How well do first-principles methods describe hexagonal Co2P?

Lattice constant a
- expt.: 5.742 Å
- calculated, PBE: 5.722 Å
- calculated, PBEsol: 5.656 Å

Lattice constant c
- expt.: 3.457 Å
- calculated, PBEsol: 3.359 Å
- calculated, PBE: 3.402 Å